Calculated properties

With WC, we obtain for Mn2Fe (space group C2/c) a calculated electronic band gap of 0.00 eV. With HSE, we obtain for PbCd2SSe2 (space group P-3m1) (on the lattice of PbSn2SSe2) a calculated electronic band gap of 1.00 eV. With r2SCAN-L, we obtain for BaPt4Cd (space group F-43m) a calculated electronic band gap of 0.00 eV. With r2SCAN+D3(BJ), we obtain for tin sesquioxide (space group P2_1/c) a calculated electronic band gap of 1.57 eV. With HSEsol, we obtain for AgPbBrCl2 (space group Pm) a calculated electronic band gap of 3.40 eV. Calculations on YTaSb (space group P4/nmm) with r2SCAN+SOC yield a calculated electronic band gap of 0.00 eV. With HSE, we obtain for V5Ir (space group Cmmm) a calculated electronic band gap of 0.00 eV. Calculations on Sn6Si3Ge (space group R3m) with r²SCAN yield a calculated electronic band gap of 0.00 eV. With LDA, we obtain for GaAlPAs (space group R3m) (-1% uniaxial strain along [0001]) a calculated electronic band gap of 1.16 eV. With HSE, we obtain for rock-salt lead telluride (space group Fm-3m) a calculated electronic band gap of 1.18 eV. Experiment gives it a band gap of 0.19 eV (rock salt, 4 K, earlier experiment). Calculations on SnBi4S7 (space group P-3m1) (+2.4% uniaxial strain along [11-20]) with rVV10 yield a calculated electronic band gap of 0.44 eV. Calculations on YScF6 (space group Fm-3m) with RS-DDH yield a calculated electronic band gap of 12.39 eV. With HSE, we obtain for KBSiS4 (space group I-4) a calculated electronic band gap of 4.58 eV. With LDA, we obtain for MgZn3O4 (space group I-42m) a calculated electronic band gap of 1.45 eV. When MgZn3O4 (alloy, P63mc) is measured, the band gap is 3.83 eV (film, optical absorption). Calculations on La2RhPd (space group P4/mmm) with HSE yield a calculated electronic band gap of 0.00 eV. Calculations on Ba2AuAs (space group Fm-3m) with SCAN+rVV10 yield a calculated electronic band gap of 0.77 eV.